DFT results

[r2SCAN] Ra₂BiAlO₆ (Fm3̄m): volume = 14 Å³/atom
[HSE06] Ag(BF₄)F (P4/n): calculated band gap E_g = 2.8 eV
[r2SCAN+rVV10] TiSe₃ (P2₁/m): compression modulus = 39 GPa
[r2SCAN+U] Fe4Ru2O11 (Cc): maximum local magnetic moment = 3.85 Bohr magnetons, μ_0M_s = 0.00 T
[r2SCAN] La₂V₂Ge₃ (P2/m): maximum local magnetic moment = 1.81 Bohr magnetons, μ_0M_s = 0.00 T, Fermi-level spin polarization magnitude = 0.00 %, ferromagnetic stabilization energy relative to the lowest competing magnetic order = -15 meV per magnetic atom
[HSE06] Bi₂Pa₂NpHfO₁₂ (Pm): D_calc = 10.42 g/cm³, energy relative to competing phases = 45 meV per atom
[r2SCAN] AuIr₂O₂F₈ (P1̄): net magnetic moment μ = 0.0 μ_B/atom
[r2SCAN] Nb₈Si (C2/m): formation energy from the elements = -0.2 eV per atom
[r2SCAN] Ag₂ScRuO₅ (C2/m): D_calc = 6.01 g/cm³, energy relative to competing phases = 44 meV per atom, cohesion energy = 4.87 eV per atom
[HSE06] CuFeVO₅ (Pnnm): calculated E_g (direct) = 3.36 eV
[optB86b-vdW] BiS (P-3m1): D_calc = 7.31 g/cm³, energy relative to competing phases = 28 meV per atom, density of states at the Fermi level = 0.09 per eV per atom; vs experiment: BiS (phase not stated): density 7.7 g/cm³
[r2SCAN] DyMn₂Si₂ (I4/mmm): D_calc = 6.94 g/cm³, energy relative to competing phases = -55 meV per atom, density of states at the Fermi level = 0.38 per eV per atom
[r2SCAN] NaSr2Mn2As3 (Cmcm): D_calc = 4.54 g/cm³, cohesion energy = 3.40 eV per atom
[r2SCAN+U] FeInO₃ (P6₃/mmc): formation energy from the elements = -1.8 eV per atom
[PBEsol+DMFT at 600 K with a fixed double counting, paramagnetic] CoIr₇ (Fm3̄m): charge gap of the paramagnetic DMFT solution = 0.0 eV, DFT+DMFT mass enhancement factor = 1.25, DMFT Sommerfeld coefficient per mole of formula units = 35.2 mJ/(mol K²), largest DMFT instantaneous local moment m_inst along the spin quantisation axis = 1.60 Bohr magnetons, DMFT long-time local moment along one axis in the paramagnetic state, maximum over sites = 0.70 Bohr magnetons
[r2SCAN+rVV10] Fe₃PtB₂ (Amm2): D_calc = 10.62 g/cm³, energy relative to competing phases = 79 meV per atom, cohesion energy = 5.80 eV per atom, density of states at the Fermi level = 0.57 per eV per atom
[r2SCAN] Mn3Ni4Ga (P4/mmm): modulus of rigidity = 46 GPa, Young's modulus = 126 GPa
[r2SCAN] GeIrO4 (R-3m): D_calc = 7.75 g/cm³, energy relative to competing phases = 299 meV per atom, cohesion energy = 4.81 eV per atom, density of states at the Fermi level = 0.39 per eV per atom
[r2SCAN] Pd7Ge (Fm-3m): compression modulus = 182 GPa
[HSE06] InAlTeSe (R3m): calculated band gap E_g = 1.0 eV
[r2SCAN] VMo(015) surface (Imma): workfunction = 4.0 eV
[r2SCAN] gamma′-V₂O₅ (Pnma): volume = 14 Å³/atom; vs experiment: V2O5 (Pmmn): volume 12.65 Å³/atom (diffraction)
[r2SCAN+rVV10] K2HgTe2 (I-42d): formation energy from the elements = -0.9 eV per atom
[r2SCAN+DMFT at 600 K with a fixed double counting] FeCoPd₃Ge₃ (P3̄1m), double counting: fixed, bands: r2scan, kelvin: 600: minimum of the magnetic-ion character at the VBM and at the CBM (DMFT, 0 if gapless or if the gap is set by a wide band) = 0.00 %
[r2SCAN+U] CuFeInO₄ (P2₁/m): maximum local magnetic moment = 3.78 Bohr magnetons, μ_0M_s = 0.00 T, ferromagnetic stabilization energy relative to the lowest competing magnetic order = -74 meV per magnetic atom
[the learned potential PET-MAD, at its own relaxed structure and not DFT's] Mo₇Si₅ (P1): formation energy ΔE_f with structures relaxed and evaluated by a machine-learned interatomic potential = -0.264 eV per atom, machine-learned force field energy above the hull of competing phases at MLFF-optimised geometries = 146 meV per atom
[r2SCAN+rVV10] LiAl(CO3)2·10H2O (P-1): calculated band gap E_g = 5.6 eV
[r2SCAN] Cs₂TlInO₄ (I4̄): net magnetic moment μ = 0.0 μ_B/atom
[r2SCAN+rVV10] t-HfO₂: D_calc = 10.60 g/cm³, cohesion energy = 7.95 eV per atom; vs experiment: HfO2 (phase not stated): cohesive energy 7.98 eV per atom (atomization enthalpy at 298 K, from measured heats, thermochemical cycle); HfO2 (tetragonal, P42/nmc): density 10.01 g/cm³ (theoretical density)
[diffusion Monte Carlo on cohesion (with LDA's fixed nodes, against r2SCAN)] K₂ScIO₆ (Fm3̄m): ΔE_coh (DMC − DFT) = -0.03 eV per atom
[r2SCAN+rVV10] ErH₂(BH₄) (Pban): volume = 8 Å³/atom
[r2SCAN+rVV10] MgSiO₂(TeO₃) (P1̄): D_calc = 4.17 g/cm³, energy relative to competing phases = 117 meV per atom, cohesion energy = 5.19 eV per atom